DFT results

We ran PET-OMat-S (machine-learned potential) on V3ZrSi4 in Pmm2, orthorhombic (remark: doubtful: it relaxed to a cell whose proportions differ from the given one's by over 8%) and found that its lowest optical phonon at the zone centre (negative if imaginary) is 61.23 cm⁻¹. We ran DFT (LDA) on wurtzite AlSb and found that its lowest optical phonon at the zone centre (negative if imaginary) is 44.45 cm⁻¹. When B20 CoSi in P213 is calculated with DFT (PBEsol), the lowest optical phonon at the zone centre (negative if imaginary) is 203.2 cm⁻¹. When Cu4NH in P-43m, cubic (in the unit cell of Cu4NF) is calculated with SevenNet-l3i5 (machine-learned potential), the lowest optical phonon at the zone centre (negative if imaginary) is -73.22 cm⁻¹. When CuAu-I ordered GaInAs2 in P-4m2, tetragonal (+1.5% [110] uniaxial strain) is calculated with AM05, the lowest optical phonon at the zone centre (negative if imaginary) is 61.11 cm⁻¹. When BiOBr in P4/nmm (on the lattice of BiOCl) is calculated with PBE+D3(BJ), the lowest optical phonon at the zone centre (negative if imaginary) is 76.39 cm⁻¹, the mean electronic relative permittivity is 7.590, the long-wavelength refractive index (mean over directions) is 2.755 and the birefringence (extraordinary less ordinary index) is -0.233. Measurements on BiOBr (layered BiOBr, P4/nmm) find a refractive index of 2.2 (nanostructure, at 1550 nm, in the basal plane, spectral ellipsometry). We ran SevenNet-l3i5 (machine-learned potential) on TiTaMo6 in P4/mmm and found that its lowest optical phonon at the zone centre (negative if imaginary) is 109.5 cm⁻¹. We ran PET-OMat-S (machine-learned potential) on Al4CoTh in Cmcm, orthorhombic and found that its lowest optical phonon at the zone centre (negative if imaginary) is 85.25 cm⁻¹. When ZnSe in P6_222, hexagonal is calculated with DFT (PBEsol) (remark: doubtful), the lowest optical phonon at the zone centre (negative if imaginary) is 57.56 cm⁻¹ and the mean electronic relative permittivity is 10.40. In the lab, ZnSe (F-43m) shows an electronic permittivity of 6. When GaIn3SbP3 in R3m, rhombohedral (-1.5% (0001) biaxial strain, out-of-plane dimension fixed) is calculated with DFT (PBE), the lowest optical phonon at the zone centre (negative if imaginary) is 52.29 cm⁻¹. We ran PET-MAD-S 1.6 (machine-learned potential) on CuAg2Br3 in P-3m1, trigonal and found that its lowest optical phonon at the zone centre (negative if imaginary) is 18.52 cm⁻¹. We ran DFT (LDA) on CuAu-I-type Ga2SbAs and found that its lowest optical phonon at the zone centre (negative if imaginary) is 61.52 cm⁻¹. When SnSi13 in R3, rhombohedral is calculated with DFT (PBEsol), the lowest optical phonon at the zone centre (negative if imaginary) is 108.1 cm⁻¹, the mean electronic relative permittivity is 14.08 and the long-wavelength refractive index (mean over directions) is 3.752. We ran DFT (r2SCAN) on zinc-blende AlP in F-43m (+0.8% uniaxial strain along [110]) and found that its lowest optical phonon at the zone centre (negative if imaginary) is 436.0 cm⁻¹, its mean electronic relative permittivity is 7.330 and its long-wavelength refractive index (mean over directions) is 2.708. In the lab, unstrained AlP (zinc-blende, F-43m) shows an electronic permittivity of 7.5. In the lab, unstrained AlP (zincblende, F-43m) shows a refractive index of 3 (at 500 nm). We ran MACE-MPA-0 (machine-learned potential) on θ-TaN (+1.6% [1-100] uniaxial strain) and found that its lowest optical phonon at the zone centre (negative if imaginary) is 414.6 cm⁻¹. We ran GFN1-xTB (tight binding) on WZ AlAs (+1.5% [1-100] uniaxial strain) and found that its lowest optical phonon at the zone centre (negative if imaginary) is 37.59 cm⁻¹. When GaAg2BSi2 in P-6m2, hexagonal is calculated with PET-OMAD-S (machine-learned potential), the lowest optical phonon at the zone centre (negative if imaginary) is -148.6 cm⁻¹. We ran DFT (PBE) on W2NbTa in F-43m, cubic (at 6 GPa) and found that its lowest optical phonon at the zone centre (negative if imaginary) is 166.0 cm⁻¹. When Cd2HgS3 in P3m1 is calculated with DFT (PBE), the lowest optical phonon at the zone centre (negative if imaginary) is 27.49 cm⁻¹. When NiK2O2 in I4/mmm, tetragonal ((001) biaxial strain, ε = -3.6%) is calculated with PW91, the lowest optical phonon at the zone centre (negative if imaginary) is 92.41 cm⁻¹. We ran DFT (PBEsol) on Sn3SiO8 in P2, monoclinic and found that its lowest optical phonon at the zone centre (negative if imaginary) is 140.9 cm⁻¹, its mean electronic relative permittivity is 4.500 and its long-wavelength refractive index (mean over directions) is 2.121. We ran DFT (r2SCAN) on WZ InP and found that its lowest optical phonon at the zone centre (negative if imaginary) is 56.25 cm⁻¹. When NbTa2N3 in P-62m, hexagonal is calculated with PET-OMAD-S (machine-learned potential), the lowest optical phonon at the zone centre (negative if imaginary) is 174.7 cm⁻¹. When LaBO3 in Pnma, orthorhombic (at 6 GPa) is calculated with DFT (r2SCAN), the lowest optical phonon at the zone centre (negative if imaginary) is 109.2 cm⁻¹. We ran PET-OMat-S (machine-learned potential) on CrMnP8 in C2, monoclinic and found that its lowest optical phonon at the zone centre (negative if imaginary) is 148.7 cm⁻¹. We ran PET-OMat-S (machine-learned potential) on CuIr in P4/mmm, tetragonal and found that its lowest optical phonon at the zone centre (negative if imaginary) is 160.5 cm⁻¹. When TlGaTe2 in I4/mcm (-4.5% uniaxial strain along [001]) is calculated with DFT (LDA), the lowest optical phonon at the zone centre (negative if imaginary) is 23.07 cm⁻¹. We ran DFT (PBE) on Hg5CdS6 in Pm, monoclinic and found that its lowest optical phonon at the zone centre (negative if imaginary) is 23.55 cm⁻¹. We ran PET-OMat-S (machine-learned potential) on BeCdSSe in R3m, rhombohedral and found that its lowest optical phonon at the zone centre (negative if imaginary) is 83.49 cm⁻¹. When wurtzite MgSe is calculated with DFT (LDA), the lowest optical phonon at the zone centre (negative if imaginary) is 53.70 cm⁻¹. When a two-dimensional crystal of GaSbSeTe2 is calculated with PET-OMat-S (machine-learned potential), the lowest optical phonon at the zone centre (negative if imaginary) is -26.54 cm⁻¹. We ran DFT (PBEsol) on HfNbMo2 in P2/m and found that its lowest optical phonon at the zone centre (negative if imaginary) is 120.0 cm⁻¹.